DFT results

## AlVIr$_2$ [Fm$\bar{3}$m]
LDA results
average DOS within approximately ±0.2 eV of the Fermi level: 1.338 states/eV per atom
average v$_F$: 1.852 10⁵ m/s
spin polarization near the Fermi level: 45.31 %
maximum site-projected spin moment: 1.087 μB

## IrBa [Pnma]
r²SCAN results
cell volume per atom: 30.7 Å³/atom

## Bi$_2$CaHg$_2$Na$_2$ [R$\bar{3}$m], -1% isotropic strain within the (0001) plane
HSE results
cell volume per atom: 29.9 Å³/atom

## NiRu$_5$W$_2$ [Amm2], +1% isotropic strain within the (001) plane
r²SCAN results
average DOS within approximately ±0.2 eV of the Fermi level: 0.654 states/eV per atom
strain energy per atom: 5.056 meV atom⁻¹
direction-averaged in-plane stress σ$_{ip}$ (positive for tension): 5.830 GPa

## trisodium hexafluoroaluminate (Na$_3$AlF$_6$) [I4/mmm], external pressure of 5 GPa
GGA-PBEsol results
cell volume per atom: 13.1 Å³/atom
expt.: Na3AlF6 (P21/c) at ambient pressure: volume 11.74 Å³/atom (diffraction)

## alpha-oxygen (O), initially C2/m
r²SCAN+D3(BJ) results
G$_H$: 1.70 GPa
Hill Young's modulus E$_H$: 4.50 GPa
maximum site-projected spin moment: 0.659 μB
Voigt-Reuss-Hill Poisson ratio ν$_{VRH}$: 0.319

## AuIr$_3$Hf$_4$ [Pm]
HSE results
average DOS within approximately ±0.2 eV of the Fermi level: 0.460 states/eV per atom

## Al$_2$W$_4$Nb$_5$Ta [I4mm]
GGA-PBEsol results
cell volume per atom: 16.5 Å³/atom